Simulation summary

| Crystal | Space group | System | lab value | Functional | Remark | Result |
|---|---|---|---|---|---|---|
| 4H-SiC | - | +1.6% equibiaxial strain in (11-20) | unstrained SiC (4H, P63mc): hole mass 1 m_e (density-of-states) | PBE+rVV10L | - | directionally averaged hole effective mass (harmonic mean) 0.660 mₑ |
| orthorhombic BaCl<sub>2</sub> | Pnma | +0.75% equibiaxial strain in (100) | - | DFT-PBEsol | without LO-TO splitting | highest optical phonon frequency at Γ 201 cm⁻¹ |
| monoclinic MnCdS<sub>2</sub> | Cm | - | - | DFT-PBEsol | doubtful | directionally averaged hole effective mass (harmonic mean) 1.154 mₑ |
| monoclinic In<sub>2</sub>AuNi | P2/m | - | - | MACE-MPA-0 (machine-learned potential) | - | formation enthalpy -0.2 eV atom⁻¹ |
| HfSnO4 | Cmmm | - | - | PET-OMat-S (machine-learned potential) | - | softest optical mode frequency at q = 0 (negative if unstable) 65.30 cm⁻¹ |
| rocksalt BiSc | - | - | - | PET-MAD-S 1.6 (machine-learned potential) | - | average volume per atom 27 Å^3/atom |
| monoclinic Mo<sub>2</sub>VLu | P2/m | - | - | DFT-PBE | - | formation enthalpy 0.3 eV atom⁻¹ |
| Mn2CoNi5 | Pmmm | - | - | MEAM (force field) | without LO-TO splitting | highest optical phonon frequency at Γ 310 cm⁻¹ |
| tetragonal Mg<sub>2</sub>SSe | P4/mmm | under uniaxial strain of +1.5% in the [110] direction | - | WC | - | directionally averaged hole effective mass (harmonic mean) 0.399 mₑ |
| rhombohedral Bi<sub>2</sub>AlSc | R-3m | - | - | PET-OMAD-S (machine-learned potential) | - | formation enthalpy -0.2 eV atom⁻¹ |
| ZrPtS4 | P2/m | +1.5% biaxial strain in the (100) plane, other dimensions held | - | r2SCAN+D3(BJ) | - | calculated bandgap energy 0.9 eV |
| tetragonal SnCdO<sub>2</sub> | I4mm | - | - | DFT-HSE06 | - | calculated bandgap energy 1.6 eV |
| cubic TiZrPb<sub>2</sub>O<sub>6</sub> | Fm-3m | - | - | MACE-MPA-0 (machine-learned potential) | - | average volume per atom 14 Å^3/atom |
| CuF2 | Pbca | +0.5% uniaxial strain along [100] | unstrained CuF2 (P21/c): volume 11.45 Å³/atom (diffraction) | LDA+U | - | average volume per atom 10 Å^3/atom |
| ZrTiVN3 | P-3m1 | P-3m1 order with 0% unlike pairs | - | DFT-PBE | - | density ρ 6.333 g/cm^3; average nearest-neighbor distance ⟨d<sub>NN</sub>⟩ 2.150 Å; unit-cell edge length a 3.071 Å; cell length c 14.90 Å |
| tetragonal NbTiSr<sub>2</sub>O<sub>6</sub> | P4/mmm | - | - | LDA (VWN) | - | DOS within ~0.2 eV of E<sub>F</sub> 0.199 states/eV per atom |
| CuAu-ordered AlGaAs<sub>2</sub> | - | -1.5% equibiaxial strain in (001) | - | PBEsol+D3 | doubtful | conduction-band effective mass 0.06 mₑ |
| orthorhombic Nb<sub>2</sub>TaC<sub>3</sub> | Immm | -1% equibiaxial strain in (001) | - | DFT-r2SCAN | - | average volume per atom 11 Å^3/atom |
| Li5Ni9As7 | P-6 | - | - | DFT-PBE | - | calculated gap between occupied and unoccupied bands at the sampled k-points (may overestimate the band gap, reported as 0 below 0.1 eV) 0.00 eV |
| FeCoMn2 | F-43m | +1% biaxial strain in the (111) plane | - | DFT-PBE | - | DOS within ~0.2 eV of E<sub>F</sub> 1.010 states/eV per atom; mean Fermi velocity ⟨v<sub>F</sub>⟩ 1.776 10⁵ m/s; DOS spin polarization near E<sub>F</sub> 67.92 %; largest single-site spin moment (m<sub>max</sub>) 2.615 μB; strain energy 2.824 meV atom⁻¹; average in-plane stress (σ<sub>xx</sub> + σ<sub>yy</sub>)/2 (tensile > 0) 3.954 GPa |
| rhombohedral Ni<sub>3</sub>CoSi<sub>8</sub> | R-3m | +1% equibiaxial strain in (0001) | - | DFT-PBE | - | DOS within ~0.4 eV of E<sub>F</sub> 0.240 states/eV per atom; strain energy 2.289 meV atom⁻¹; average in-plane stress (σ<sub>xx</sub> + σ<sub>yy</sub>)/2 (tensile > 0) 2.899 GPa |
| trigonal WSnS<sub>3</sub>Se | P3m1 | - | - | DFT-PBE | - | calculated bandgap energy 0.0 eV |
| cubic SrHfO3 | Pm-3m | - | band gap 6.1 eV (cubic perovskite) | PBE0@PBE | - | calculated bandgap energy 6.3 eV |
| trigonal CuI | P3m1 | +2% equibiaxial strain in (0001) | unstrained CuI (F-43m): band gap 2.9 eV (298 K, direct) | PBE+D3(BJ) | - | calculated bandgap energy 1.6 eV |